Simulation summary

Calculations on TlRb3O2 [Pmmn, orthorhombic] with r2SCAN+rVV10 yield a shear modulus of 9.5 GPa, a Young's modulus of 24.3 GPa, a Poisson ratio of 0.28, a density of 5.06 g/cm³, a hydrostatic bulk modulus of 17.8 GPa and a universal anisotropy index of 0.42.

With DFT (r2SCAN), we obtain for AlAgSiO4 [I-4, tetragonal] a shear modulus of 34.0 GPa, a Young's modulus of 90.4 GPa, a Poisson ratio of 0.33, a density of 3.97 g/cm³, a hydrostatic bulk modulus of 87.2 GPa and a universal anisotropy index of 0.24.

With DFT (r2SCAN), we obtain for Al5Ti2Sc [I4/mmm, tetragonal] a field gradient Vzz (Sc) of 0.38 ×10²¹ V/m², a field gradient's asymmetry (Sc) of 0.00, a quadrupole coupling size (Sc) of 2.05 MHz, a highest NQR line (Sc) of 0.439 MHz, a field gradient Vzz (Ti) of 2.12 ×10²¹ V/m² and a field gradient's asymmetry (Ti) of 0.00.

With DFT (r2SCAN), we obtain for AlZn6AuBa2 [C2/m, monoclinic] a nearest neighbours (Au–Zn) of 2.54 Å, a nearest neighbours (Zn–Zn) of 2.55 Å, a nearest neighbours (Zn–Al) of 2.58 Å and a nearest neighbours (Ba–Zn) of 3.48 Å.

With r2SCAN+U, we obtain for CaMgMnO4F [C2/c] a nearest neighbours (Mn–O) of 1.69 Å, a nearest neighbours (Mg–F) of 1.90 Å and a nearest neighbours (Ca–F) of 2.25 Å.

With r2SCAN+rVV10, we obtain for C16H16N2O4S [P2_1, monoclinic] a volume of 9.3 Å³/atom.

Calculations on NpLiRb2Cl6 [C2/m, monoclinic] with r2SCAN+U yield a mean Bader basin volume (Rb) of 29.8 Å³, a mean Bader basin volume (Li) of 3.8 Å³, a mean Bader basin volume (Np) of 20.6 Å³ and a mean Bader basin volume (Cl) of 34.5 Å³.

With r2SCAN+rVV10, we obtain for NaICl4 [C2/c] a hole mass (at 12° from the normal to the ab plane) of 7.1 m_e, a hole mass (along b) of 13 m_e and a hole mass (at 12° from a) of 22 m_e.

With r2SCAN+rVV10, we obtain for C4H7NO2S [P212121] a volume of 8.8 Å³/atom. Experimentally, it has a volume of 9.34 Å³/atom (293 K, diffraction).

Calculations on NiCo7Fe2 [C2/m, monoclinic] with DFT (r2SCAN) yield a site moments (Fe) of 2.92 μB and a site moments (Ni) of 0.80 μB.

With DFT (r2SCAN), we obtain for Ga4Mg7 [P-6m2, hexagonal] an absorption of a small sphere in water (400 to 700 nm) of 7.3 μm²/μm³ and an absorption of a small sphere in water (700 to 1350 nm) of 2.9 μm²/μm³.

With DFT (r2SCAN), we obtain for Hf6Ge2B [P-62m] a permittivity at 633 nm (ε1) of 7.8 and a permittivity at 633 nm (ε2) of 28.